monoclinic sodium technetium iodide (Na2TcI6) (C2/m) by r²SCAN+rVV10 → atomic volume 36.2 A^3/atom
hexagonal thulium silver silicide (TmAgSi) (P-62m) by DFT-r2SCAN → compression modulus 101 GPa
trigonal zirconium titanium chloride (ZrTi2Cl6) (P-31m) by r²SCAN+rVV10 → heat of formation -1.86 eV per atom
triclinic copper cobalt oxide (Cu2CoO4) (P-1) by r²SCANh → computed minimum direct band gap 0.97 eV
monoclinic calcium iron oxide (Ca3Fe3O8) (P2/m) by r²SCAN+U → density 4.29 g cm⁻³, ΔE vs. competing phases 36 meV atom⁻¹, electronic density of states at the Fermi level N(EF) 0.11 per eV per atom
monoclinic cesium indium sulfide (CsIn4S5) (C2/m) by DFT-r2SCAN → atomic volume 27.0 A^3/atom
KY2CuS4 (Cmcm) by r²SCAN+rVV10 → compression modulus 61 GPa
monoclinic tantalum rhenium telluride (TaReTe4) (Pc) by r²SCAN+rVV10 → atomic volume 26.3 A^3/atom
K3Mg4Se4Br3 (Cmc21) by r²SCANh → computed minimum direct band gap 3.93 eV, density 2.96 g cm⁻³, ΔE vs. competing phases 39 meV atom⁻¹
BaPbO3 (Imma) by DFT-r2SCAN → density 8.26 g cm⁻³, ΔE vs. competing phases -44 meV atom⁻¹, E_coh 4.59 eV per atom [experimental value: BaPbO3 (perovskite type): density = 8.352 g/cm³ (X-ray cell volume)]
hexagonal hafnium cobalt boride (HfCo3B2) (P6/mmm) by DFT-r2SCAN → heat of formation -0.49 eV per atom
LaPO4 (I41/amd), gap: HSE06, wavelength: 257, thickness: 500 by r²SCAN with independent particles and HSE06's gap, where absorption reaches 1 per μm → photon energy at which the absorption coefficient reaches 1 μm⁻¹ 7.40 eV
triclinic NbNS4 (P-1) by r²SCAN+rVV10 → density 2.92 g cm⁻³, E_coh 4.59 eV per atom
monoclinic potassium copper beryllium chloride (K2CuBeCl6) (P21/m) by r²SCAN+rVV10 → largest local moment 0.58 μB, spontaneous magnetization 0.00 T, ferromagnetic stabilization energy relative to the lowest competing magnetic order -10.3 meV per magnetic atom
jacutingaite (HgPt2Se3) by HSE06+D3 → heat of formation -0.44 eV per atom
tetragonal Li4OBr2 (I4/mmm) by DFT-PBE → magnetic moment 0.00 Bohr magnetons per atom
rhombohedral calcium hafnate (R3c) by PBE0 → atomic volume 13.0 A^3/atom
tetragonal potassium ferrite (I-42d) by r²SCAN+U → atomic volume 15.8 A^3/atom [experimental value: KFeO2 (Pbca): volume = 15.55 Å³/atom (diffraction)]
LiPO2F2 (Cmcm) by r²SCAN+rVV10 → shear modulus G 27 GPa, E-modulus 67 GPa
Na2LiCuF6 (Fm-3m) by DFT-r2SCAN → magnetic moment 0.00 Bohr magnetons per atom
monoclinic potassium molybdenum chloride (KMoCl3) (C2/m) by r²SCAN+U+rVV10 → magnetic moment 0.00 Bohr magnetons per atom
B2 W0.5Mo0.5 (Pm-3m) by DFT-PBE → magnetic moment 0.00 Bohr magnetons per atom
Pt7Cu (Fm-3m) by DFT-r2SCAN → density 19.96 g cm⁻³, E_coh 5.54 eV per atom, electronic density of states at the Fermi level N(EF) 1.16 per eV per atom [experimental value: density = 19.958 g/cm³ (kitagohaite, Ca7Ge type, calculated from X-ray cell)]
trigonal hafnium manganese antimonide (HfMnSb2) (P-3m1), transition: Curie by r²SCAN linear response, mean field → MFA Curie temperature from linear-response Jij 470 K
trigonal copper sulfide (Cu6S5) (P-3m1) by DFT-r2SCAN → magnetic moment 0.11 Bohr magnetons per atom
monoclinic lanthanum iron ruthenium oxide (LaFeRuO6) (P21/m) by r²SCAN+U → density 5.66 g cm⁻³, electronic density of states at the Fermi level N(EF) 0.31 per eV per atom
CoF3 (C2221) by r²SCAN+U → atomic volume 11.3 A^3/atom [experimental value: CoF3 (R-3c): volume = 12.09 Å³/atom (diffraction)]
orthorhombic aluminum arsenite (Pnma) by r²SCAN+rVV10 → shear modulus G 112 GPa, E-modulus 278 GPa
rhombohedral NaAl(CO3)2 (R-3) by DFT-HSE06 → heat of formation -2.00 eV per atom
TcBe3 (P63/mmc) by DFT-PBE → density 5.40 g cm⁻³, E_coh 4.71 eV per atom, electronic density of states at the Fermi level N(EF) 0.58 per eV per atom
tetragonal CsBa2Ta3O8S2 (P4/mmm) by DFT-PBE → atomic volume 17.9 A^3/atom
orthorhombic osmium rhenium oxide (OsReO4) (P21212) by DFT-r2SCAN → magnetic moment 0.00 Bohr magnetons per atom